DFT results

HfZrSnO6 (space group I4mm) by MACE-MPA-0 (machine-learned potential) -> formation energy from the elements -2.89 eV per atom
MgCdB4 (space group Cm) by PET-MAD-S 1.6 (machine-learned potential) -> polycrystalline shear modulus in the Voigt-Reuss-Hill approximation 83.75 GPa, isotropic Young's modulus in the Voigt–Reuss–Hill (VRH) scheme 211.5 GPa, maximum phonon frequency at Γ (simulation cell) 820.6 cm⁻¹, total-energy difference E − E(ordered Pmmm) -7.117 meV/atom, Poisson's ratio (Voigt–Reuss–Hill average) 0.263, polycrystalline longitudinal sound velocity 7.312 km s⁻¹
TiNi3Si2 (space group P-6m2) by PBEsol+DMFT -> maximum PM-phase persistent d-shell moment 0.241 μB, instantaneous d-shell moment (maximum over sites) 1.644 μB, quasiparticle mass enhancement factor m*/mb 1.300
monoclinic Ti₄B₂SnPb (space group P2/m) by LDA -> DOS within ~0.2 eV of EF 0.341 states/eV per atom
Ni3Si4 (space group C2/m) by r2SCAN -> DOS within ~0.2 eV of EF 0.314 states/eV per atom
tetragonal PbZn₄Te₅ (space group I4̄m2) by PBEsol -> formation energy from the elements -0.30 eV per atom
tetragonal Na₂ZnSnS₄ (space group I4̄2m) by PBEsol -> E_onset (α = 10 μm⁻¹) 3.007 eV, R(589 nm) 20.04 %, index of refraction at 589 nm 2.594, imaginary refractive index (589 nm) 0.244, index of refraction at 193 nm 2.171, imaginary refractive index (193 nm) 1.475
ZrCrSb (space group Pnma) by r2SCAN+rVV10 -> formation energy from the elements -0.48 eV per atom
rhombohedral Cd₄Mg₃S₆Se (space group R3m) by r2SCAN -> electron effective mass 0.22 m_0
cubic ScCu₄Cd (space group F4̄3m) by r2SCAN -> formation energy from the elements -0.24 eV per atom
orthorhombic CdAsP (space group I2₁2₁2₁) by PET-OMat-S (machine-learned potential) -> formation energy from the elements -0.07 eV per atom
tetragonal Tl₂VI₅Br (space group I4mm), in the Cs₂VI₅Br lattice by PBEsol+DMFT -> maximum PM-phase persistent d-shell moment 1.257 μB, instantaneous d-shell moment (maximum over sites) 1.879 μB, quasiparticle mass enhancement factor m*/mb 3.091
Sn3Te4 (space group C2/m) by PBEsol -> lowest zone-center optical phonon frequency (negative if imaginary) 33.98 cm⁻¹
tetragonal YRh₂Al₂ (space group I4/mmm) by PBEsol+SOC -> DOS within ~0.2 eV of EF 0.509 states/eV per atom
rhombohedral CsFeF₆ (space group R3̄m) by PBEsol -> average volume per atom 17.0 A^3/atom
Mn2CrGeS6 (space group R3), +3% uniaxial strain along [0001] by MACE-MPA-0 (machine-learned potential) -> E(ε) − E(0) 3.428 meV/atom, applied uniaxial stress (σ > 0 for tension) 2.084 GPa
orthorhombic Mn₅Al₆ (space group Immm) by HSE06 -> magnetic moment 1.66 μB per atom
monoclinic C₂₈H₁₆N₂ (space group C2/c), at 6 GPa by HSE06+D3 -> computed lowest direct bandgap 2.057 eV
KTlZn2As2 (space group P-3m1) by r2SCAN -> electron effective mass 0.33 m_0
tetragonal YNb₂Ru₃ (space group P4/mmm) by r2SCAN+rVV10 -> DOS within ~0.2 eV of EF 0.796 states/eV per atom
hexagonal ZrRuSi (space group P6̄2m) by PET-OMat-S (machine-learned potential) -> average volume per atom 16.0 A^3/atom [observed: volume = 15.78 Å³/atom (diffraction)]
Zr2RuNiBi2 (space group I-42d) by optB88-vdW -> computed lowest direct bandgap 0.687 eV
trigonal Ba₃CaSn₂O₈ (space group P3̄m1) by rigid-ion Morse (force field) -> C44 10.14 GPa, Poisson's ratio (Voigt–Reuss–Hill average) 0.396, polycrystalline longitudinal sound velocity 3.853 km s⁻¹, speed of sound (shear waves, polycrystal) 1.602 km s⁻¹, Debye temperature (elastic) 205.9 K
ZrNbGa (space group I4/mmm), +2% uniaxial strain along [110] by PBEsol -> average volume per atom 18.6 A^3/atom